Computed values

Crystal, Symmetry, Case, measured, Theory, Remark, Result
SbScS3, R3c, at 0.5 GPa, -, PBEsol, -, atomic volume 22.7 Å^3/atom
Al2Ba3Si2, "Immm, #71", +3% isotropic strain within the (010) plane, -, PBEsol, -, calculated energy band gap 0.00 eV
Ti2SnBa3O9, "P4/mmm, #123", P = 8 GPa, -, PET-OMat-S (machine-learned potential), -, atomic volume 13.0 Å^3/atom
ordered In0.25Ga0.75Se, "P3m1, #156", -, -, r2SCAN+rVV10, -, heat of formation -0.65 eV per atom
delta′-NbN, P63/mmc, -, "NbN (hexagonal epsilon-NbN, P63/mmc): Poisson's ratio = 0.272 (ceramic, 300 K, ultrasonic interferometry), longitudinal speed of sound = 8.77 km/s (ceramic, 300 K, ultrasonic interferometry), transverse speed of sound = 4.91 km/s (ceramic, 300 K, ultrasonic interferometry)", r2SCAN, -, "second-order elastic constant C13 163.6 GPa; second-order elastic constant C33 669.2 GPa; second-order elastic constant C44 210.6 GPa; Poisson's ratio νH in the Hill approximation 0.237; longitudinal wave velocity of the polycrystalline aggregate 8.610 km s⁻¹; speed of sound (shear waves, polycrystal) 5.055 km s⁻¹"
GaNbCGe, R3m, -, -, RPBE, doubtful: it includes the strain energy of another functional's geometry, heat of formation 0.26 eV per atom
ordered Mg0.25Zn0.75Se, "P3m1, #156", +3% isotropic strain within the (0001) plane, -, PBEsol+D3(BJ), -, calculated energy band gap 1.36 eV
SnMg2SiN4, "I-4, #82", "under biaxial strain of -3% in the (001) plane, other dimensions fixed", -, PBEsol, -, mean NN distance 1.851 Å; shortest N–neighbor distance in the first coordination shell 1.741 Å; maximum distance from N to its first-shell neighbors 1.741 Å
Bi3SbSTe5, "P1, #1", "+1.5% shear, axes [010] and [100]", -, HSE06@PBE, -, calculated energy band gap 0.60 eV
ZrTaCN, "P4/mmm, #123", -, -, PBEsol, -, density ρ 10.90 g/cm^3; mean NN distance 2.240 Å; lattice parameter along the a axis 3.168 Å; lattice constant c 4.529 Å; average distance from the Zr site to its 6 nearest neighbors 2.248 Å
Li2AgSn, F-43m, -, -, PW91, -, heat of formation -0.39 eV per atom
Cu4TiS4, I-42m, -, -, PBE, -, mh* (harmonic average over directions) 1.437 m_0